Computed values

| Crystal | Symmetry | Case | Theory | Result | experimental value |
|---|---|---|---|---|---|
| WPtPd | Imm2 | -3.6% biaxial strain in the (001) plane | GGA-PBEsol | density of states within about 0.2 eV of the Fermi energy 0.531 states/eV per atom; average electron speed at the Fermi level 5.279 10⁵ m/s; total energy per atom referenced to zero strain 74.76 meV atom⁻¹; average in-plane stress (σ$_{xx}$ + σ$_{yy}$)/2 (tensile > 0) -23.43 GPa | - |
| platinum dialuminide (PtAl$_{2}$) | P4/mmm, #123 | - | MS2 | density of states within about 0.2 eV of the Fermi energy 0.429 states/eV per atom | - |
| CaCoOS | Cmcm, #63 | - | AM05 | density of states within about 0.2 eV of the Fermi energy 0.709 states/eV per atom; spin polarization around the Fermi energy -37.49 %; largest local spin magnetic moment μ$_{spin}$ 2.024 μB | CaCoOS (P63mc): ordered moment = 2.72 μB (for Co, 8 K, neutron powder diffraction) |
| NiPdSi2 | P21/m | - | RPBE | density of states within about 0.2 eV of the Fermi energy 0.354 states/eV per atom | - |